Computed values

Q: What does r2SCAN give for O12 Ti3 W1 Y2 [#14] (remark: without LO-TO splitting)?
A: The highest optical phonon frequency at Γ is 895 cm-1.

Measurements on CaV2O6 (C2/m) find a highest zone-centre phonon of 958 cm⁻¹ (powder, Raman spectroscopy).
Q: What does r2SCAN+rVV10 give for calcium metavanadate [#12] (remark: without LO-TO splitting)?
A: The highest optical phonon frequency at Γ is 993 cm-1.

Task: estimate the r2SCAN result for Cd1 Cl1 F1 [#129] (remark: without LO-TO splitting).
Answer: highest optical phonon frequency at Γ 390 cm-1

Q: What does r2SCAN give for Br6 Cl2 Li6 Mg1 [#44] (remark: without LO-TO splitting)?
A: The highest optical phonon frequency at Γ is 380 cm-1.

Task: estimate the r2SCAN result for Na2Nb2Si3O12 [P213] (remark: without LO-TO splitting).
Answer: highest optical phonon frequency at Γ 1140 cm-1

Q: What does r2SCAN give for K2 O3 Se1 [#147] (remark: without LO-TO splitting)?
A: The highest optical phonon frequency at Γ is 819 cm-1.

Q: What does r2SCAN+rVV10 give for Li2Sr2SbP [P-6m2] (remark: without LO-TO splitting)?
A: The highest optical phonon frequency at Γ is 434 cm-1.

Q: What does HSE06 give for O2 P1 [#62] (remark: without LO-TO splitting)?
A: The highest optical phonon frequency at Γ is 1344 cm-1.

Q: What does r2SCAN+rVV10 give for germanium(II) sulfide [#198] (remark: without LO-TO splitting)?
A: The highest optical phonon frequency at Γ is 288 cm-1.

Task: estimate the r2SCAN result for alpha-CaAlF5 [C2/c] (remark: without LO-TO splitting).
Answer: highest optical phonon frequency at Γ 699 cm-1

Task: estimate the r2SCAN result for Li2 N2 Th1 [#164] (remark: without LO-TO splitting).
Answer: highest optical phonon frequency at Γ 550 cm-1

Q: What does r2SCAN+rVV10 give for Cs1 Ga1 Te2 [#140] (remark: without LO-TO splitting)?
A: The highest optical phonon frequency at Γ is 225 cm-1.